Calculated properties

CN3TiW3 (P3m1) was studied in LDA, where its density of states within about 0.2 eV of the Fermi energy equals 0.458 states/eV per atom.

Ga10MoNb (R-3) was studied in WC, where its density of states within about 0.4 eV of the Fermi energy equals 0.250 states/eV per atom.

A nanosheet of HfTaTe4 (both in-plane lattice constants changed by +1%) was studied in GGA-PBE, where its density of states within about 0.2 eV of the Fermi energy equals 0.501 states/eV per atom, its ΔE vs. the undeformed cell equals 1.340 meV/atom and its mean in-plane 2D stress (positive = tensile) equals 0.651 N/m.

Al3In (Pm-3m) ((111) in-plane biaxial strain of -0.75%) was studied in GGA-PBE, where its volume equals 19 Å3/atom.

GaIn (Aem2) was studied in PBEsol+D3(BJ), where its density of states within about 0.2 eV of the Fermi energy equals 0.230 states/eV per atom.

BiO10Sb2Ta (Amm2) (with the lattice vectors of TaSb2VO10) was studied in GGA-PBE, where its calculated direct band gap equals 1.429 eV.

Within HSE, Hf2KO6Sc (P4/mmm) is found to have a calculated bandgap of 3.2 eV.

LiO4V2 spinel ((001) in-plane biaxial strain of +1.5%) was studied in CHGNet 0.3.0 (machine-learned potential), where its ΔE vs. the undeformed cell equals -0.228 meV/atom and its mean in-plane stress σ∥ (positive = tensile) equals 0.370 GPa.

Within GGA-PBEsol, K2AgF4 (I4/mmm) (+0.75% biaxial strain in the (110) plane) is found to have a volume of 17 Å3/atom. In experiments on unstrained K2AgF4 (Cmce), the volume is 17.95 Å³/atom (200 K, diffraction).

Within PET-OMAD-S (machine-learned potential), Cu3Rh (Cmmm) ((001) in-plane biaxial strain of +0.75%) is found to have a lowest q = 0 optical phonon frequency ν_opt (minus sign if imaginary) of 85.44 cm⁻¹.

Within PET-OMAD-S (machine-learned potential), Ga2Nb3Ta3 (Pmm2) (uniaxial strain ε = -1% along [100]) is found to have a volume of 17 Å3/atom.

Within GGA-PBE, O3SnZn (C2/m) is found to have a d_min(Zn–first shell) of 1.939 Å and a distance from Zn to its farthest first-shell neighbor of 2.056 Å.

O3SrTi (Amm2) (uniaxial strain ε = +3% along [001]) was studied in GW (G0W0@LDA), where its calculated direct band gap equals 4.603 eV. When unstrained O3SrTi (cubic perovskite) is measured, the smallest direct gap is 3.75 eV (298 K, Gamma-Gamma).

MoW (R-3m) (external pressure of 12 GPa) was studied in GGA-PBEsol, where its relative volume change equals -3.883 %.

fcc In was studied in r²SCAN, where its volume equals 26 Å3/atom. In experiments on In (I4/mmm), the volume is 26.14 Å³/atom (diffraction).

CoNi2 (Fm-3m) was studied in optB88-vdW, where its mean Fermi speed equals 1.347 10⁵ m/s, its spin polarization P close to the Fermi level equals -79.29 % and its maximum local spin moment equals 1.706 μB.